Task: estimate the LDA result for an ordered Mg0.5Zn0.5O(110) slab in P4/mmm (12.6 Å film).
Answer: valence band maximum below the vacuum level 4.7 eV

Task: estimate the LDA (VWN) result for ordered AlSb0.25As0.75 in P-43m.
Answer: theoretical largest spacing between adjacent energy levels near the Fermi level 0.628 eV and theoretical electronic gap between occupied and empty levels 0.628 eV

Task: estimate the r2SCAN result for AgIn in C2/m.
Answer: theoretical bandgap energy 0.0 eV

Q: What does PBE give for a magnesium silicon nitride(11-20) slab in R-3m (7.1 Å film)?
A: The theoretical minimum direct energy gap is 1.363 eV.
Measurements on MgSiN2 (Pna21) find a smallest direct gap of 6.35 eV (film, optical transmittance).

Task: estimate the r2SCAN+D3(BJ) result for MgSn2O3 in Cmme.
Answer: average DOS within approximately ±0.4 eV of the Fermi level 0.050 states/eV per atom

Q: What does r2SCAN+rVV10 give for the point defect V_Ti (q = 0) (5-fold site) in BaCaTi2O6 in P4mm (30-atom cell) (remark: doubtful: the moment doesn't fit the electron count, so bands are partly filled on this k-mesh)?
A: The theoretical largest spacing between adjacent energy levels near the Fermi level is 1.205 eV and the theoretical electronic gap between occupied and empty levels is 0.000 eV.

Task: estimate the PBE+D2 result for a neutral S vacancy (site 3 of 3) in Cd4S3Se in P3m1 (32-atom cell, from the pure elements) (remark: doubtful: it includes the strain energy of another functional's geometry).
Answer: E_form 2.4 eV

Q: What does r2SCAN give for an isolated sheet of ordered MoS1.5Se0.5 in Pm (1 layer)?
A: The electron effective mass m* is 0.47 m_0.

Task: estimate the r2SCAN result for Mo2SSe2Te in P2_1/m.
Answer: theoretical bandgap energy 0.9 eV

Task: estimate the PBEsol result for the (001) surface of scheelite-type CaMoO4 in I41/a (8.5 Å film).
Answer: valence band maximum below the vacuum level 7.4 eV

Q: What does r2SCAN give for VW2NbO8 in Pmmm (remark: doubtful)?
A: The average DOS within approximately ±0.4 eV of the Fermi level is 0.518 states/eV per atom.

Q: What does RPBE give for the (11-20) surface of TaNbC2 in P-6m2 (4.5 Å film)?
A: The work function φ is 3.4 eV.

Q: What does HSE06@PBE give for MoSSe in P-3m1?
A: The theoretical bandgap energy is 1.0 eV.
Experimentally, MoSSe (P3m1) has a band gap of 1.96 eV (film, 1 layer, 13 K, scanning tunnelling spectroscopy).

Q: What does PBE+D3(BJ) give for a sheet of 1T-HfS2 in P-3m1 (5 layers)?
A: The electron affinity (EA) is 5.2 eV.

Q: What does r2SCAN+D3(BJ) give for BiSb3Se3Te3 in Cm?
A: The mean atomic volume is 30 Å3/atom.

Task: estimate the HSE06 result for an isolated sheet of ordered InTe0.75S0.25.
Answer: theoretical bandgap energy 1.9 eV

Q: What does SevenNet-l3i5 (machine-learned potential) give for SrCaSn2O6 in Fm-3m?
A: The mean atomic volume is 14 Å3/atom.

Task: estimate the PBE+D3(BJ) result for an isolated sheet of Hf2ZrS4Te2 in C2/m (2 layers) (remark: doubtful: the gap is so narrow that the bands may be inverted).
Answer: hole effective mass (harmonic mean over directions) 0.216 m_0

Q: What does MACE-MPA-0 (machine-learned potential) give for MgSnZn6O8 in Cm (remark: doubtful: the cell and its end members may not have kept one structure)?
A: The formation energy referenced to the Cm phases of MgZn3O4 and SnZn3O4 is 27.14 meV atom⁻¹.

Q: What does PBE+D3(BJ) give for the (010) surface of In5P2AsSb2 in Cm (6.5 Å film) (remark: doubtful: it includes the strain energy of another functional's geometry)?
A: The specific surface energy is 0.7 J/m2.

Q: What does r2SCAN give for wolframite-type scandium orthotantalate?
A: The mean atomic volume is 12 Å3/atom.

Q: What does MACE-MPA-0 (machine-learned potential) give for sinoite (disilicon dinitride oxide)?
A: The mean atomic volume is 12 Å3/atom.
When Si2N2O (Cmc21) is measured, the volume is 11.76 Å³/atom (diffraction).

Task: estimate the r2SCAN result for the point defect Hf_Ge (q = 0) in scheelite-type hafnium germanate (24-atom cell, from the pure elements) (remark: doubtful: it includes the strain energy of another functional's geometry).
Answer: E_form -5.6 eV

Q: What does vdW-DF-cx give for an ordered Hf0.5Ti0.5Si(010) slab in Pmc2_1 (5.1 Å film)?
A: The work function φ is 3.9 eV.